DFT results

| formula | symmetry | theory | result | measured |
|---|---|---|---|---|
| rhombohedral RbSb3Si3Sn16 | R3m | hybrid DFT (HSE06) | calculated E_g (direct) 0.58 eV | - |
| tetragonal Ga2SnTe4 | I422 | hybrid DFT (HSE06) | calculated E_g (direct) 1.36 eV; bandgap calculated with spin–orbit coupling (SOC) 0.86 eV | - |
| orthorhombic Co2Sb3ScTi2 | Pmn2_1 | hybrid DFT (HSE06) | calculated E_g (direct) 0.29 eV | - |
| rhombohedral Al6BrFNa4O24Si6Tl4 | R3 | hybrid DFT (HSE06) | calculated E_g (direct) 4.83 eV | - |
| triclinic CrNbO4 (chromium orthoniobate) | P-1 | HSEsol | calculated E_g (direct) 3.02 eV; bandgap calculated with spin–orbit coupling (SOC) 2.95 eV; volumetric mass density 5.57 g/cm3; energy above the lowest-energy combination of other phases 15 meV per atom | CrNbO4 (alloy, P42/mnm): band gap = 2.39 eV (UV-vis diffuse reflectance) |
| orthorhombic CuLaS3Sr | Pnma | hybrid DFT (HSE06) | calculated E_g (direct) 2.03 eV; bandgap calculated with spin–orbit coupling (SOC) 2.03 eV; volumetric mass density 4.77 g/cm3; energy above the lowest-energy combination of other phases -19 meV per atom | CuLaS3Sr (alloy, Pnma): band gap = 1.86 eV (diffuse reflectance) |
| MgCd4Se5 | I-4 | hybrid DFT (HSE06) | calculated E_g (direct) 1.94 eV; bandgap calculated with spin–orbit coupling (SOC) 1.80 eV | - |
| rhombohedral In2S15 | R3 | hybrid DFT (HSE06) | calculated E_g (direct) 2.92 eV; volumetric mass density 2.24 g/cm3; energy above the lowest-energy combination of other phases 80 meV per atom | - |
| tetragonal Li2Se4SrTi | I-42m | hybrid DFT (HSE06) | calculated E_g (direct) 2.32 eV | - |
| cubic Ba2O6TeZr | Fm-3m | hybrid DFT (HSE06) | calculated E_g (direct) 3.13 eV; bandgap calculated with spin–orbit coupling (SOC) 2.87 eV | - |
| trigonal Ge8O2Sr | P-3m1 | hybrid DFT (HSE06) | calculated E_g (direct) 0.78 eV; volumetric mass density 5.06 g/cm3; energy above the lowest-energy combination of other phases 41 meV per atom | - |
| triclinic K2O13TeV4 | P1 | HSEsol | calculated E_g (direct) 3.98 eV; volumetric mass density 2.83 g/cm3; energy above the lowest-energy combination of other phases 46 meV per atom | - |
| orthorhombic AgF5Mg | Imma | hybrid DFT (HSE06) | calculated E_g (direct) 3.49 eV | - |
| rhombohedral ordered OsTe0.75Se1.25 | R3 | hybrid DFT (HSE06) | calculated E_g (direct) 0.67 eV | - |
| trigonal CaCd2Sb2 | P-3m1 | hybrid DFT (HSE06) | calculated E_g (direct) 0.87 eV | - |
| GdNiO3 | Pnma | r2SCAN+U | calculated E_g (direct) 0.46 eV | - |
| orthorhombic ordered Zr0.25Ti0.75O2 | C222 | hybrid DFT (HSE06) | calculated E_g (direct) 3.85 eV; bandgap calculated with spin–orbit coupling (SOC) 3.85 eV; volumetric mass density 4.18 g/cm3; energy above the lowest-energy combination of other phases 26 meV per atom | - |
| monoclinic TiO2 (titanium(IV) oxide) | P2/m | hybrid DFT (HSE06) | calculated E_g (direct) 3.96 eV | TiO2 (anatase, I41/amd): smallest direct gap = 3.98 eV (experiment quoted from earlier work) |
| pyrite-type zinc disulfide | - | hybrid DFT (HSE06) | calculated E_g (direct) 2.94 eV; volumetric mass density 4.06 g/cm3; energy above the lowest-energy combination of other phases 158 meV per atom | - |
| cubic Al4Na4Si19 | I-43m | hybrid DFT (HSE06) | calculated E_g (direct) 0.89 eV | - |
| BaMg6Si2As2 | R-3m | hybrid DFT (HSE06) | calculated E_g (direct) 1.77 eV | - |
| tetragonal AsHg2I | I-42d | HSE06+D3 | calculated E_g (direct) 0.64 eV; bandgap calculated with spin–orbit coupling (SOC) 0.48 eV; volumetric mass density 7.59 g/cm3; energy above the lowest-energy combination of other phases 64 meV per atom | - |
| cubic perovskite barium titanium oxide | - | hybrid DFT (HSE06) | calculated E_g (direct) 3.33 eV; bandgap calculated with spin–orbit coupling (SOC) 3.24 eV; volumetric mass density 6.16 g/cm3; energy above the lowest-energy combination of other phases 12 meV per atom | band gap = 3.41 eV (thermal gap from high-temperature equilibrium conductivity (above 600 C), conductivity minimum vs PO2), density = 6 g/cm³ (cubic perovskite, approximate) |
| tetragonal Cu3TaTe4 (copper tantalum telluride) | P-42m | r2SCANh | calculated E_g (direct) 1.37 eV; volumetric mass density 6.66 g/cm3; energy above the lowest-energy combination of other phases 76 meV per atom | - |